First-principles data

Within DFT-LDA, Ca1 Cd1 O4 Zn2 [P3m1] is found to have a formation energy of -1.8 eV/atom.
Within rVV10, C22H18N2O2S4 [P21/c] is found to have a volume of 11 Å³/atom. When it is measured, the volume is 11.51 Å³/atom (298 K, diffraction).
ordered CdS0.2Se0.6Te0.2 [I4mm] was studied in MACE-MPA-0 (machine-learned potential) (remark: without LO-TO splitting), where its highest zone-center phonon equals 210 cm-1.
Within HSE06 hybrid DFT, Al1 Rh1 U1 [P-62m] is found to have a calculated band gap of 0.0 eV. As measured, it has a band gap of 0 eV (a metal, no gap).
Na1 O9 Sr3 Ta2 [P-3m1] was studied in r2SCAN meta-GGA, where its formation energy equals -2.9 eV/atom.
Ga1 O3 V1 [R3c] was studied in MACE-MPA-0 (machine-learned potential), where its elastic constant C44 equals 58.58 GPa, its Poisson's ratio (Hill average) equals 0.341, its longitudinal speed of sound in a polycrystal equals 7.209 km/s, its transverse speed of sound in a polycrystal equals 3.544 km/s and its elastic Debye temperature equals 543.5 K.
Within rVV10, Co4 Fe1 Mn1 [P6/mmm] is found to have a formation energy of 0.2 eV/atom.
Within HISS, Cl5 K3 Mn1 [I4/mcm] is found to have a calculated band gap of 6.1 eV.
Fe5CoRh2 [P4/mmm] was studied in r2SCAN meta-GGA, where its density of states within about 0.4 eV of the Fermi level equals 0.422 states/eV per atom, its spin polarisation near the Fermi level equals -43.45 % and its largest spin moment on one atom equals 3.122 μB.
Within r2SCAN meta-GGA, Cr3 Mo3 Sn2 [R-3] (same cell size and shape as V3Mo3Sn2) is found to have a mean distance to the nearest neighbour of 2.546 Å and a mean distance from the Cr site to its 14 nearest neighbours of 2.902 Å.
Sr2In6Ge [P-3m1] was studied in MACE-MPA-0 (machine-learned potential), where its lowest optical phonon at the zone centre (negative if imaginary) equals 16.01 cm⁻¹.
Within HISS, B1 Mn1 W1 [P4/mbm] is found to have a calculated band gap of 0.0 eV.
Cr1 N5 Nb3 V1 [R3m] was studied in r2SCAN meta-GGA, where its lattice constant a equals 3.092 Å, its lattice constant c equals 36.74 Å, its density equals 7.399 g/cm³ and its mean distance to the nearest neighbour equals 2.123 Å.
Within rMS-RPBEl, L12 Ni3Fe [Pm-3m] (ε_biax = +4.5% in the (111) plane) is found to have a volume of 12 Å³/atom. In the lab, unstrained Ni3Fe (Pm-3m) shows a volume of 11.14 Å³/atom (diffraction).
ordered Mg0.2Hg0.8S0.4Se0.6 [Imm2] was studied in DFT (PBEsol), where its formation energy equals -0.4 eV/atom.
S3 Sb1 Sc4 [Pmm2] was studied in r2SCAN-L (remark: doubtful: it includes the strain energy of another functional's geometry), where its formation energy equals -1.7 eV/atom.
ordered Cs0.5Rb0.5CaSb [P4mm] was studied in DD-r2SCANH, where its calculated smallest direct gap equals 2.787 eV.
Within optB86b-vdW, C2 Hf3 Nb1 Si2 [P3m1] (uniaxially strained by +3% along [1-100]) is found to have a calculated band gap of 0.0 eV.
β-ZrSi [Cmcm] (+0.75% uniaxial strain along [100]) was studied in HISS, where its volume equals 17 Å³/atom. In experiments on unstrained ZrSi (Cmcm), the volume is 17.49 Å³/atom (diffraction).
Within HSE06 hybrid DFT, Fe1 Mn2 Ni4 Pt1 [Pmmm] (remark: not the ground state; doubtful: it relaxed to a cell whose proportions differ from the given one's by over 8%) is found to have a formation energy of -0.3 eV/atom.
Co1 O6 Pd1 Sr1 [P-31m] was studied in r2SCAN meta-GGA (remark: doubtful: a missing or small moment may come from starting with too little spin, or none), where its magnetic moment equals 0.2 μB/atom.
In5AlP5Sb [Pmm2] (+2% uniaxial strain along [100]) was studied in MACE-MPA-0 (machine-learned potential), where its energy relative to the unstrained cell equals 2.404 meV/atom and its uniaxial stress, positive in tension equals 1.431 GPa.
Hf1 S6 Se2 Sn3 [P3m1] (ε_biax = +1.5% in the (10-10) plane) was studied in rev-vdW-DF2, where its energy relative to the unstrained cell equals 2.315 meV/atom and its mean in-plane stress, positive in tension equals 1.099 GPa.
Cd5 Se1 Sn1 Te5 [Cm] was studied in r2SCAN meta-GGA, where its volume equals 28 Å³/atom.